Simulation summary

Compound, Space group, Case, Functional, Result, measured
WTaCSi, "P3m1, no. 156", using the WMoCSi cell parameters, PBEsol, average distance from each atom to its closest neighbor 2.260 Å; ⟨d⟩ from the Ta site to its 3 NNs 2.225 Å, -
3C-SiC, F-43m, +1% biaxial strain in the (001) plane, GW (G₀W₀@PBE), "theoretical direct gap Eg,dir 5.560 eV", "unstrained SiC (cubic, F-43m): smallest direct gap 6.0 eV (300 K)"
Mg2Si, Fm-3m, -1.5% biaxial strain in the (001) plane, B3LYP, theoretical band gap 1.24 eV, "unstrained Mg2Si (antifluorite, Fm-3m): band gap 0.78 eV"
CuAl3, "P4/mmm, no. 123", -, LDA, DOS within ~0.2 eV of EF 0.294 states/eV per atom; average vF 11.18 10⁵ m/s, -
NbMo, "Cmme, no. 67", -, revPBE, DOS within ~0.2 eV of EF 0.639 states/eV per atom; average vF 6.538 10⁵ m/s, -
villiaumite (NaF), -, -, PBEsol, Poisson's ratio (Hill) 0.235; longitudinal acoustic velocity (polycrystalline average) 5.731 km s⁻¹; isotropic aggregate VS 3.374 km s⁻¹; θD from elastic constants 481.1 K, "Poisson's ratio 0.24 (cubic, 293 K, polycrystal average from single-crystal data), longitudinal speed of sound 5.66 km/s (rock salt, polycrystal), transverse speed of sound 3.33 km/s (isotropic speed), Debye temperature 492 K (from elastic constants at 4.2 K)"
ordered CuI0.75Br0.25, "P-43m, no. 215", -, PBEsol, hole eff. mass (directional harmonic avg.) 0.386 m_0; Voigt–Reuss–Hill shear modulus 15.16 GPa; Young's modulus (Voigt–Reuss–Hill average) 41.28 GPa; ω_max(Γ) of the simulation cell 157.1 cm^-1; alloy formation enthalpy from the F-43m parent compounds CuBr and CuI 6.421 meV/atom; Poisson's ratio (Hill) 0.361, -
Pb2CdS2Se, "P-3m1, no. 164", -, LDA, enthalpy of formation -0.56 eV per atom, -